| formula | space group | system | measured | functional | remark | result |
|---|---|---|---|---|---|---|
| Li2HfN2 | P-3m1 | - | - | DFT-r2SCAN | - | average κ$_L$ at room temperature 14.90 W m-1 K-1; phonon thermal conductivity perpendicular to the c-axis at room temperature 18.50 W m-1 K-1; lattice thermal conductivity in the c direction at room temperature 7.682 W m-1 K-1; average lattice thermal conductivity of the isotopically pure crystal at room temperature 15.10 W m-1 K-1 |
| Zn2SeTe | P3m1 | - | - | DFT-r2SCAN | - | average κ$_L$ at room temperature 11.02 W m-1 K-1; phonon thermal conductivity perpendicular to the c-axis at room temperature 11.02 W m-1 K-1; lattice thermal conductivity in the c direction at room temperature 11.02 W m-1 K-1; average lattice thermal conductivity of the isotopically pure crystal at room temperature 11.57 W m-1 K-1 |
| GaIn$_2$P$_2$As | I$\bar{4}$m2, #119 | biaxial ε$_∥$ = +1.5%, (001) plane | - | PET-MAD-S 1.6+D3(BJ) (machine-learned potential) | - | average κ$_L$ at room temperature 21.78 W m-1 K-1; phonon thermal conductivity perpendicular to the c-axis at room temperature 24.79 W m-1 K-1; average lattice thermal conductivity of the isotopically pure crystal at room temperature 21.94 W m-1 K-1 |
| Al3InSb4 | P-43m | - | - | PET-MAD-S 1.6+D3(BJ) (machine-learned potential) | - | average κ$_L$ at room temperature 15.83 W m-1 K-1; average lattice thermal conductivity of the isotopically pure crystal at room temperature 15.96 W m-1 K-1 |
| zinc-blende HgSe | - | - | thermal conductivity = 1 W/(m K) (300 K) | DFT-PBEsol | - | average κ$_L$ at room temperature 1.528 W m-1 K-1; average lattice thermal conductivity of the isotopically pure crystal at room temperature 1.532 W m-1 K-1 |
| CaF2 | Fm-3m | - | thermal conductivity = 10 W/(m K) (295 K) | PET-OMAD-S (machine-learned potential) | - | average κ$_L$ at room temperature 8.867 W m-1 K-1; average lattice thermal conductivity of the isotopically pure crystal at room temperature 8.912 W m-1 K-1 |
| CdMgAs$_4$ | P222$_1$, #17 | superlattice, 2/2 stacking | - | DFT-r2SCAN | - | average κ$_L$ at room temperature 3.561 W m-1 K-1; average lattice thermal conductivity of the isotopically pure crystal at room temperature 3.590 W m-1 K-1 |
| In$_2$Ga$_3$AsBi$_4$ | R3m, #160 | - | - | DFT-PBEsol | doubtful: the k-mesh, or the interpolation on it, may be too coarse; metallic, and in good metals electrons carry most of the heat; the lattice part leaves out scattering by electrons, so may be too high | average κ$_L$ at room temperature 2.206 W m-1 K-1; phonon thermal conductivity perpendicular to the c-axis at room temperature 2.616 W m-1 K-1; lattice thermal conductivity in the c direction at room temperature 1.385 W m-1 K-1; average lattice thermal conductivity of the isotopically pure crystal at room temperature 2.211 W m-1 K-1 |
| h-BN | - | - | thermal conductivity = 25.1 W/(m K) (hexagonal, ceramic, hot-pressed, density 2.0 g/cm3), thermal conductivity = 602 W/(m K) (h-BN, in the basal plane, 298 K, trilayer, uncertainty 247) | rev-vdW-DF2 | doubtful: two programs disagree under rev-vdW-DF2 | average κ$_L$ at room temperature 219.5 W m-1 K-1; phonon thermal conductivity perpendicular to the c-axis at room temperature 326.2 W m-1 K-1; average lattice thermal conductivity of the isotopically pure crystal at room temperature 270.4 W m-1 K-1 |
| wurtzite ZnS | P63mc | - | ZnS (cubic, F-43m): thermal conductivity = 0.27 W/(cm K) (300 K); ZnS (phase not stated): thermal conductivity = 0.27 W/(cm K) (300 K, pulse method); ZnS (wurtzite, P63mc): thermal conductivity = 27 W/(m K) (in the basal plane) | DFT-r2SCAN | - | average κ$_L$ at room temperature 37.94 W m-1 K-1; phonon thermal conductivity perpendicular to the c-axis at room temperature 37.28 W m-1 K-1; lattice thermal conductivity in the c direction at room temperature 39.25 W m-1 K-1; average lattice thermal conductivity of the isotopically pure crystal at room temperature 41.96 W m-1 K-1 |
| Al$_3$Ga$_2$N$_5$ | I4/mmm, #139 | 4 GPa | - | PET-OMAD-S (machine-learned potential) | - | average κ$_L$ at room temperature 25.45 W m-1 K-1; phonon thermal conductivity perpendicular to the c-axis at room temperature 27.66 W m-1 K-1; average lattice thermal conductivity of the isotopically pure crystal at room temperature 25.59 W m-1 K-1 |
| BeMgO$_2$ | Pmc2$_1$, #26 | - | - | DFT-r2SCAN | - | average κ$_L$ at room temperature 23.24 W m-1 K-1; average lattice thermal conductivity of the isotopically pure crystal at room temperature 23.63 W m-1 K-1 |
| CdZn3Se4 | R3m | - | - | PET-MAD-S 1.6 (machine-learned potential) | - | average κ$_L$ at room temperature 7.186 W m-1 K-1; phonon thermal conductivity perpendicular to the c-axis at room temperature 8.408 W m-1 K-1; lattice thermal conductivity in the c direction at room temperature 4.742 W m-1 K-1; average lattice thermal conductivity of the isotopically pure crystal at room temperature 7.467 W m-1 K-1 |
| GaBAs$_2$ | P$\bar{4}$m2, #115 | - | - | PET-OMAD-S+D3(BJ) (machine-learned potential) | - | average κ$_L$ at room temperature 54.52 W m-1 K-1; phonon thermal conductivity perpendicular to the c-axis at room temperature 60.06 W m-1 K-1; lattice thermal conductivity in the c direction at room temperature 43.44 W m-1 K-1; average lattice thermal conductivity of the isotopically pure crystal at room temperature 56.96 W m-1 K-1 |
| LiO | Pnma, #62 | - | - | DFT-PBEsol | doubtful | average κ$_L$ at room temperature 6.226 W m-1 K-1; average lattice thermal conductivity of the isotopically pure crystal at room temperature 6.245 W m-1 K-1 |
| CuCNTe | R3m, #160 | - | - | DFT-PBEsol | doubtful: two programs disagree under PBEsol | average κ$_L$ at room temperature 4.657 W m-1 K-1; phonon thermal conductivity perpendicular to the c-axis at room temperature 3.906 W m-1 K-1; lattice thermal conductivity in the c direction at room temperature 6.158 W m-1 K-1; average lattice thermal conductivity of the isotopically pure crystal at room temperature 4.693 W m-1 K-1 |